Calculated properties

## Bi$_{2}$Ca$_{3}$NaH (Immm, #71)
HISS+SOC results
calculated smallest direct gap: 1.673 eV

## HfO2 (Pbcn), (010) surface, 11.4 Å film
LDA results
calculated smallest direct gap: 4.004 eV
experimental value: bulk HfO2 (phase not stated): smallest direct gap = 5.9 eV

## pyrite-type FeTe2 (Pa-3), (001) surface, 9.3 Å film
HISS results
calculated smallest direct gap: 2.129 eV

## Cu$_{3}$InO$_{2}$ (010) (Cmce, #64), t$_{film}$ = 11.0 Å
r²SCAN+rVV10 results
calculated smallest direct gap: 0.555 eV

## delafossite CuScO$_{2}$ (R-3m, #166)
HISS results
calculated smallest direct gap: 4.372 eV
experimental value: optical gap = 3.88 eV (3-layer polytype, powder, UV-vis absorption spectra)

## Rb2PdH4 (P42/mnm), (100) surface, 11.6 Å film
BEEF-vdW results
calculated smallest direct gap: 2.719 eV

## GaAsO$_{4}$ (C222$_{1}$, #20)
LDA results
calculated smallest direct gap: 3.392 eV

## MgGeN2 (P21/c), (010) surface, 9.8 Å film
HSE12 results
calculated smallest direct gap: 3.856 eV
experimental value: MgGeN2 (Pna21): band gap = 4.28 eV (film, optical transmittance)

## InTe (R-3m, #166), two-dimensional (2D) nanosheet, 2 ML
HSEsol results
calculated smallest direct gap: 1.536 eV
hole mass (harmonic mean over directions): 2.314 m_e
experimental value: InTe (P63/mmc): band gap = 1.8 eV (film, 2 layers, scanning tunnelling spectroscopy)

## PbO (001) (P2$_{1}$2$_{1}$2$_{1}$, #19), t$_{film}$ = 13.0 Å
HSE results
calculated smallest direct gap: 2.776 eV
experimental value: bulk PbO (P4/nmm): smallest direct gap = 2.84 eV (300 K, optical absorption)

## Sn2PtS6 (C2/m), sheet, 1 layer
HSE06@PBE results
calculated smallest direct gap: 2.792 eV

## Be$_{2}$LiNaAs$_{2}$ (11-20) (P-3m1, #164), t$_{film}$ = 5.7 Å
HSE results
calculated smallest direct gap: 2.094 eV

## Ga$_{3}$NAsSb (010) (Cm, #8), t$_{film}$ = 7.6 Å
r²SCAN results
calculated smallest direct gap: 1.348 eV

## Cu$_{2}$MgSe$_{2}$, thin film exposing the (11-20) face, roughly 8 angstroms thick, using the ordered phase's crystallographic axes
HSE12 results
calculated smallest direct gap: 2.074 eV

## low cristobalite (SiO$_{2}$), (001) face, t$_{film}$ = 8.8 Å
HSE results
calculated smallest direct gap: 5.476 eV
experimental value: bulk SiO2 (P42/mnm): optical gap = 8.75 eV (single crystal, 290 K, optical absorption threshold)

## RbNaO (P4/nmm), (100) surface, 8.1 Å film
HSE results
calculated smallest direct gap: 1.637 eV